Calculated properties

Q: What does B3PW91 give for GeAlSbSe [P3m1, #156]?
A: The calculated direct band gap is 1.711 eV.

Q: What does DFT (r2SCAN) give for Ag2GeTe2Se [Cmc21, #36]?
A: The mass density is 5.861 g cm⁻³, the average nearest-neighbor distance ⟨d_NN⟩ is 2.561 angstrom, the a-axis length is 13.26 angstrom, the lattice constant b is 7.536 angstrom, the unit-cell edge length c is 7.061 angstrom and the average nearest-neighbor distance at the 4-coordinate Se site is 2.586 angstrom.

Q: What does DFT (r2SCAN) give for Pb4CdSnSe6 [P-3m1, #164] (remark: doubtful)?
A: The electron effective mass is 0.15 m_0.

Task: estimate the MACE-MPA-0+D3(BJ) (machine-learned potential) result for ScInS2 [R-3m].
Answer: wavenumber of the lowest-lying optical phonon at the Brillouin zone centre (negative if imaginary) 51.89 cm-1

Q: What does DFT (LDA) give for beryllium monosulfide [P42/mnm, #136]?
A: The G_H is 46.31 GPa, the Young's modulus E in the Hill approximation is 119.4 GPa, the C11 is 134.2 GPa, the C12 is 75.62 GPa and the C13 is 57.76 GPa.

Task: estimate the PET-OMAD-S (machine-learned potential) result for Cu3AsS4 [P-43m, #215] (remark: without LO-TO splitting).
Answer: highest-frequency Γ mode without LO–TO splitting 318 cm-1

Q: What does HISS give for ZnGa2SiAs4 [I-42m, #121] (remark: without LO-TO splitting)?
A: The highest-frequency Γ mode without LO–TO splitting is 410 cm-1.

Task: estimate the DFT-PBEsol result for Ta2Ti2CN3 [P3m1, #156].
Answer: C13 108.3 GPa, C33 765.2 GPa, C44 104.8 GPa, largest local spin magnetic moment μ_spin 0.292 μ_B, isotropic Poisson ratio (VRH) 0.264 and polycrystalline longitudinal elastic wave velocity v_l 7.089 km s⁻¹

Task: estimate the rev-vdW-DF2 result for CsCdTlCl6 [P312, #149].
Answer: calculated direct band gap 2.291 eV

Task: estimate the MS-B86bl result for Ga4NP2As [I-42m].
Answer: formation energy per atom -0.28 eV/atom

Q: What does DFT (LDA) give for YScCdAg [F-43m, #216]?
A: The electronic density of states near the Fermi level (within about 0.2 eV) is 1.034 states/eV per atom and the average v_F is 3.190 10⁵ m/s.

When unstrained ZnO (wurtzite, P63mc) is measured, the band gap is 3.37 eV.
Q: What does hybrid DFT (HSE06) give for ZnO [P63mc] (+0.5% biaxial strain in the (11-20) plane)?
A: The calculated direct band gap is 2.377 eV, the strain energy is 0.385 meV/atom and the average in-plane stress (tensile positive) is 1.033 GPa.

Task: estimate the hybrid DFT (HSE06) result for Cs2RbKI4 [Cmmm].
Answer: electron effective mass 0.36 m_0

Task: estimate the PET-OMat-S+D3(BJ) (machine-learned potential) result for CsRbK2I4 [P2/m].
Answer: formation energy per atom -1.76 eV/atom

Experimentally, unstrained NiRe2O8 (P-3m1) has c = 6.141 Å (single crystal, 295 K, single-crystal X-ray diffraction).
Q: What does r2SCAN+rVV10 give for nickel(II) perrhenate [P-3m1, #164] (biaxially strained by +3% in the (0001) plane) (remark: doubtful)?
A: The unit-cell edge length c is 5.536 angstrom, the mass density is 5.733 g cm⁻³ and the lattice strain perpendicular to the (0001) planes is -7.433 %.

Q: What does PET-OMAD-S (machine-learned potential) give for Sn4P5N3 [R3, #146]?
A: The transverse acoustic velocity v_T in polycrystalline form is 2.840 km s⁻¹ and the Debye temperature Θ_D from the average sound velocity is 367.1 K.